Crystal	Symmetry	Case	Theory	Remark	Result	observed
CaSnI4	C2/m	-	DFT-LDA	-	electron effective mass m* 0.36 mₑ	-
BaScCuSe3	Cmcm	-1.5% uniaxial strain along [100]	DFT (PBEsol)	-	reciprocal of the direction-averaged inverse hole effective mass 0.374 mₑ; E(ε) − E(0) 1.641 meV atom⁻¹; uniaxial normal stress (compression negative) -1.474 GPa	-
C4H6N2O4	P-1	-	r2SCAN+D3(BJ)	-	atomic volume 9 Å^3/atom	volume 9.08 Å³/atom (150 K, diffraction)
Ir2BaB2	I4/mmm	-	PET-OMat-S (machine-learned potential)	-	atomic volume 18 Å^3/atom	-
V4Pd	Fmmm	-	r2SCAN+SOC	doubtful: it includes the strain energy of another functional's geometry	ΔHf -0.1 eV/atom	-
NiAs-type ScTe	P63/mmc	-2.4% uniaxial strain along [11-20]	r2SCAN meta-GGA	-	density ρ 5.627 g cm⁻³; mean nearest-neighbour distance 2.939 Å; shortest center-to-vertex distance in the Sc coordination polyhedron 2.939 Å; longest Sc–neighbour distance in the first coordination sphere 2.953 Å; mean lateral strain ε_lat 0.671 %	unstrained ScTe (hexagonal, P63/mmc): density 5.65 g/cm³ (298 K)
C4H5NO4Se	P-1	uniaxial [010] strain of +2.4%, laterally clamped	HSE06+D3(BJ)	-	calculated Eg 4.8 eV	-
Sc8C2N2Se3S	C2/m	-4.5% (001) biaxial strain, out-of-plane dimension fixed	DFT (PBEsol)	-	D(E) averaged from about 0.4 eV below to about 0.4 eV above EF 0.246 states/eV per atom; E(ε) − E(0) 69.84 meV atom⁻¹; direction-averaged in-plane stress σip (positive for tension) -17.82 GPa	-
AuNi2Fe	R-3m	-	vdW-DF-cx	-	total magnetic moment per atom 1.0 μB/atom	-
Cd4SSe2Te	P4/mmm	-	MACE-MPA-0 (machine-learned potential)	-	atomic volume 25 Å^3/atom	-
SnZr2S6	P-3m1	-1.2% biaxial strain parallel to (0001)	r2SCAN meta-GGA	-	calculated Eg 1.2 eV	-
C4H16Cl6N2Pt	Immm	-2.4% axial strain in the [100] direction	r2SCAN+D3(BJ)	doubtful	reciprocal of the direction-averaged inverse hole effective mass 4.832 mₑ	-
BaSb4O6	P4/mmm	-	SCAN+rVV10	-	D(E) averaged from about 0.4 eV below to about 0.4 eV above EF 0.126 states/eV per atom	-
Au2CdSiS4	Pmn21	-	SCAN	doubtful: it includes the strain energy of another functional's geometry	ΔHf -0.4 eV/atom	-
AlFeGe	P4_2/mmc	-	vdW-DF3-opt1	-	D(E) averaged from about 0.2 eV below to about 0.2 eV above EF 0.629 states/eV per atom; GH 80.70 GPa; Young's modulus (Voigt–Reuss–Hill average) 203.9 GPa; relative energy E_rel (reference: P4/nmm structure) 89.47 meV atom⁻¹; isotropic Poisson ratio (VRH) 0.263; vL (polycrystal) 6.488 km s⁻¹	-
ZnSe	I-43m	-	evGW0@r2SCAN	-	energy at which optical absorption first reaches 10 per micrometre 4.090 eV; reflectance at 589 nm 15.05 %; real refractive index (589 nm) 2.267; Im(ñ) at 589 nm 0.000; real refractive index (193 nm) 2.345; Im(ñ) at 193 nm 1.047	ZnSe (F-43m): refractive index 2.43 (below the gap)
Sn4AgAu2	R-3m	at p = 6 GPa	DFT (PBEsol)	-	atomic volume 22 Å^3/atom	-
Zr3TiC2Pb2	P3m1	-	PET-MAD-S 1.6 (machine-learned potential)	-	GH 73.43 GPa; Young's modulus (Voigt–Reuss–Hill average) 176.4 GPa; elastic stiffness constant C11 199.2 GPa; elastic stiffness constant C12 50.69 GPa; elastic stiffness constant C13 48.10 GPa; elastic stiffness constant C33 194.5 GPa	-
Cu7Au	P-6m2	-	EAM (force field)	without LO-TO splitting	highest optical phonon frequency at Γ 239 cm⁻¹	-
SiTe	C2	-	HISS	-	calculated minimum vertical band gap 1.327 eV	-
Sn2Au2Co	P3m1	-	WC	-	D(E) averaged from about 0.2 eV below to about 0.2 eV above EF 0.467 states/eV per atom	-
SnZr2Se3Te2S	Cm	-	r2SCAN+D3(BJ)	-	atomic volume 28 Å^3/atom	-
Al2F3	C2/m	-	AM05	-	ΔHf -2.4 eV/atom	-
ScY2La3O9	P3m1	-	r2SCAN meta-GGA	doubtful	electron effective mass m* 1.74 mₑ	-
In5AlN3As3	P3m1	-	HSE06 hybrid DFT	-	D(E) averaged from about 0.4 eV below to about 0.4 eV above EF 0.109 states/eV per atom	-
Mo2Bi2O7	Fd-3m	-	HSE06 hybrid DFT	-	total magnetic moment per atom 0.4 μB/atom	-
CsCl-type IrTi	-	at p = 8 GPa	DFT (PBEsol)	-	calculated Eg 0.0 eV	IrTi (phase not stated) at ambient pressure: band gap 0 eV (a metal, no gap)
HfIn2MgO6	R-3	fixed MgLa2HfO6 cell	r2SCAN meta-GGA	-	elastic stiffness constant C33 160.7 GPa; elastic stiffness constant C44 56.82 GPa; isotropic Poisson ratio (VRH) 0.255; vL (polycrystal) 5.084 km s⁻¹; isotropic aggregate VS 2.914 km s⁻¹; elastic Debye temperature θD 410.1 K	-
PbCaP2O8	C2/c	-	r2SCAN meta-GGA	-	calculated minimum vertical band gap 1.966 eV	-
D019 Fe3Ge	P6_3/mmc	↑↓↑↓ spin order	DFT (PBEsol)	-	mean nearest-neighbour distance 2.481 Å	-
C18H22P2O4	P-1	-	HSE06+D3	-	calculated Eg 4.1 eV	-
LiSrP	P6_3/mmc	-	RPA@r2SCAN	doubtful: it includes the strain energy of another functional's geometry	ΔHf -1.2 eV/atom	-